At the PET-OMat-S (machine-learned potential) level, C15 ZrMo2 (Fd-3m, #227) shows a volume of 18.4 Å³/atom. Experimentally, it has a volume of 18.36 Å³/atom (diffraction).
According to DFT (LDA), MgTi11Si8 (P4/m, #83) (-0.8% biaxial strain in the (001) plane) has a density of states within about 0.4 eV of the Fermi level of 0.748 states/eV per atom.
According to DFT-r2SCAN, PdCu3InBi (P-6m2) (at 4 GPa) has a change in volume of -3.767 %.
At the WC level, ordered Ti0.5Zr0.5O2 (P4/nbm, #125) shows a calculated smallest direct gap of 2.898 eV. Measurements on Ti0.5Zr0.5O2 (alloy, Pbcn) find a band gap of 3.65 eV (diffuse reflectance at room temperature).
According to DFT-PBEsol, TiMoSi4 (Amm2) has a lattice constant a of 3.575 Å, a lattice constant b of 3.455 Å, a lattice constant c of 13.46 Å, a density of 5.116 g/cm³ and a mean distance to the nearest neighbour of 2.489 Å.
According to DFT-PBE, Zr2CrB2 (P4/mbm) (remark: not the ground state) has an energy of formation of -0.50 eV/atom.
At the MS2 level, WTiO4 (P-42_1m, #113) (+4.5% biaxial strain in the (001) plane) (remark: doubtful: the average over energy may be far from the value at the Fermi level itself, and can even change the other way) shows a density of states within about 0.4 eV of the Fermi level of 0.407 states/eV per atom.
According to DFT-PBEsol, 21R-silicon carbide (+3% uniaxial strain along [0001]) has a mean transverse strain of -0.244 %.
At the PBE+D3(BJ) level, Sn2SSe2Te (P3m1) (+2% biaxial strain in the (0001) plane) shows a lattice constant a of 3.932 Å, a lattice constant c of 11.70 Å, a density of 5.883 g/cm³, a mean distance to the nearest neighbour of 2.760 Å, a shortest distance from S to its first shell of neighbours of 2.671 Å and a longest distance from S to its first shell of neighbours of 2.671 Å.
At the DFT-PBE level, spinel silicon nitride shows a bulk modulus of 294 GPa. Measurements on it find a bulk modulus of 300 GPa (γ (cubic spinel), polycrystal).
At the DFT-PBE level, ordered In0.25Ga0.25Al0.5N (P3m1, #156) (+2% uniaxial strain along [0001]) (remark: without LO-TO splitting) shows a top optical phonon of 763 cm-1.
At the MACE-MPA-0+D3(BJ) (machine-learned potential) level, ordered Mg0.5Cd0.5Se (P3m1, #156) shows a volume of 27.6 Å³/atom.
According to GFN1-xTB (tight binding), HfTi4N5 (R-3m) (+2% biaxial strain in the (0001) plane) has an energy relative to the unstrained cell of 10.29 meV/atom and a mean in-plane stress, positive in tension of 7.446 GPa.
At the MACE-MPA-0 (machine-learned potential) level, Ti3Ta3Al2C4 (P-3m1, #164) (+2.4% biaxial strain in the (0001) plane) shows an energy relative to the unstrained cell of 18.56 meV/atom and a mean in-plane stress, positive in tension of 9.168 GPa.
At the SevenNet-0+D3(BJ) (machine-learned potential) level, LaYAlGaO6 (R3, #146) shows a shear modulus (Hill average) of 66.70 GPa, a Young's modulus (Hill average) of 176.2 GPa, an elastic constant C11 of 303.8 GPa, an elastic constant C12 of 140.0 GPa, an elastic constant C13 of 87.51 GPa and an elastic constant C33 of 254.2 GPa.
At the DFT-PBEsol level, ordered Al1.5Ga0.5O3 (R3, #146) (at 8 GPa) shows a volume of 8.6 Å³/atom.